Calculated properties

DFT-LDA gives trigonal potassium lanthanum copper arsenide KLaCu2As2 in P-3m1 a cell volume per atom of 21.7 Å³/atom. DFT (PBE) gives tetragonal B1 Fe1 Ho1 S1 in P4/nmm (treated as non-magnetic) a cell volume per atom of 14.8 Å³/atom. Experimentally, Na3 P1 S4 (P-421c) has a volume of 21.44 Å³/atom (300 K, diffraction). HSE06 hybrid DFT predicts that cubic Na3 P1 S4 in I-43m has a cell volume per atom of 21.5 Å³/atom. r2SCAN+rVV10 gives triclinic KF·5H2O in P1 (treated as non-magnetic) a cell volume per atom of 7.3 Å³/atom. r2SCAN meta-GGA predicts that orthorhombic F3 I1 Pb2 in Cmcm has a cell volume per atom of 24.6 Å³/atom. r2SCAN meta-GGA gives rhombohedral Eu1 O3 Se1 in R3c a cell volume per atom of 16.3 Å³/atom. r2SCAN meta-GGA gives tetragonal titanium tantalum iridium boride TiTaIr6B in P4/nmm a cell volume per atom of 13.9 Å³/atom. r2SCAN+rVV10 gives rhombohedral hafnium tin oxide HfSnO3 in R3m a cell volume per atom of 14.2 Å³/atom. r2SCAN+rVV10 predicts that rhombohedral gadolinium titanium telluride GdTi3Te6 in R-3 has a cell volume per atom of 29.0 Å³/atom. r2SCAN+rVV10 predicts that monoclinic Cs1 P1 S3 in Cc has a cell volume per atom of 28.3 Å³/atom. r2SCAN meta-GGA gives orthorhombic beryllium aluminum boride Be2AlB in Cmcm a cell volume per atom of 9.1 Å³/atom. r2SCAN+rVV10 predicts that orthorhombic lithium manganese fluoride LiMnF5 in Pmmn has a cell volume per atom of 11.9 Å³/atom. r2SCAN meta-GGA predicts that tetragonal C1 Sb2 Sc4 in I4/mmm (treated as non-magnetic) has a cell volume per atom of 20.9 Å³/atom. Experimentally, ErTaO4 (P2/c) has a volume of 12.17 Å³/atom (diffraction). r2SCAN meta-GGA predicts that M'-ErTaO4 has a cell volume per atom of 12.0 Å³/atom. r2SCAN+D4 gives orthorhombic (C2H8N)2(Br2)Br2 in Pbam a cell volume per atom of 13.1 Å³/atom. r2SCAN meta-GGA predicts that monoclinic scandium zirconium cobalt silicide Sc3Zr5Co4Si8 in Pm has a cell volume per atom of 15.9 Å³/atom.